Simulation summary

* MgAgBi in F-43m: r2SCAN+rVV10 bulk modulus 61 GPa
* PrInO3 in Pnma: r2SCAN+rVV10 shear modulus 66 GPa, Young's modulus 175 GPa
* V12La11O36 in P1, no. 1: r2SCAN+U (remark: not an altermagnet) spin polarisation of a current along its best direction 0.00 %, largest altermagnetic splitting 0.00 eV, mean altermagnetic splitting 0.000 eV
* MnFe6Ge6 in P6/mmm: r²SCAN shear modulus 73 GPa, Young's modulus 182 GPa
* Sm3CoGa2 in Pnma: PBEsol+DMFT at 600 K with a fixed double counting, paramagnetic (remark: 4f levels left out; 4f moments left out) paramagnet's gap by DMFT 0.0 eV, mass enhancement by DMFT 1.12, electronic heat capacity coefficient γ by DMFT, per formula unit 17.1 mJ/(mol K²), instantaneous local moment by DMFT 1.499 μB, lasting local moment by DMFT 0.23 μB
* FeDyC2 in Amm2, no. 38: r²SCAN (remark: 4f moments left out) net magnetic moment 0.00 μB per atom
* Sc2GeTe4 in C2/m, (100) surface: r²SCAN (remark: may be polar) surface energy 0.38 J/m²
* Li4P2O8·4H2O in P2_1/c, no. 14: the RPA on the volume (on r2SCAN's orbitals) volume by the RPA 9.40 Å³ per atom
* CoMn3Si4 in R3, no. 146: r²SCAN density 6.07 g/cm³, energy above competing phases 47 meV/atom, cohesive energy 4.46 eV/atom, states at Fermi level 0.37 per eV per atom
* CdAg2SiS4 in Pc, no. 7: r2SCAN+rVV10 bulk modulus 63 GPa
* CoFeB(101) in Fmmm, no. 69: r²SCAN work function 4.40 eV
* MnBa2TeO6 in Fm-3m, no. 225: HSE06 theoretical band gap 2.55 eV
* spinel Rh2MnO4: r2SCAN+U largest atomic moment 4.04 μB, magnetisation 0.00 T, lead of parallel spins over the best other order -10 meV per magnetic atom
* InSiSe3 in P-31m, no. 162: r²SCAN shear modulus 14 GPa, Young's modulus 35 GPa
* VCuO3 in C2/c, no. 15: r2SCAN, of the electrons alone, at long wavelengths refractive index 3.327, birefringence 1.269
* CuSrF4 in I4/mcm, no. 140: r2SCAN+U net magnetic moment 0.00 μB per atom
* Sn2MgO5 in Cmcm, no. 63: r²SCAN bulk modulus 153 GPa
* Cd4ZnSe5 in R3m: HSE06+D3 theoretical least direct gap 1.63 eV, theoretical band gap with spin-orbit coupling 1.49 eV, density 5.68 g/cm³, energy above competing phases 16 meV/atom
* PtLi2(30-31) in P6/mmm, no. 191: r²SCAN work function 2.93 eV
* K2TeI6 (potassium hexaiodotellurate) in P2_1/c, no. 14: HSE06 theoretical band gap 2.17 eV [observed: optical gap 1.38 eV (optical)]
* Ga2CoFe5 in Pbam, no. 55: r²SCAN bulk modulus 166 GPa
* GaAuO2 in R-3m, no. 166: the relaxation of a second structure type (r2SCAN) theoretical change of the functional's gap to the chalcopyrite form -0.24 eV, change of volume to the chalcopyrite form 14.4 %
* GaNb4C3 in P6_3/mmc, no. 194: r2SCAN+DMFT at 600 K with a fixed double counting magnetic ions' share of the states at the poorer edge of the gap by DMFT, taken as 0 if there is no gap or a wide band sets it 0.00 %
* Co7Fe in Im-3m, no. 229: r²SCAN theoretical band gap 0.00 eV
* Pr12Ni6Tl in Im-3: r²SCAN bulk modulus 48 GPa
* GeH3Cl (germyl chloride) in Cmc2_1, no. 36: HSE06 theoretical band gap 5.88 eV
* Fe13Ge2 in C2/m, no. 12: r²SCAN density 8.10 g/cm³, energy above competing phases -1 meV/atom, cohesive energy 4.62 eV/atom, states at Fermi level 0.48 per eV per atom
* C36 Zn2Nb in P6_3/mmc, no. 194: r²SCAN net magnetic moment 0.00 μB per atom
* monoclinic Pt3Si: r²SCAN bulk modulus 219 GPa
* CaSi2O5 in P-1, no. 2: diffusion Monte Carlo on cohesion (with LDA's fixed nodes) cohesive energy by diffusion Monte Carlo 6.37 eV per atom
* Sr2CuCrO3S in P4/nmm: HSEsol theoretical band gap 2.96 eV
* Mn2NbS6 in C2/m: derived from the RPA on formation and cohesion (on r2SCAN's orbitals) heat of formation per weight by the RPA 1.737 kJ/g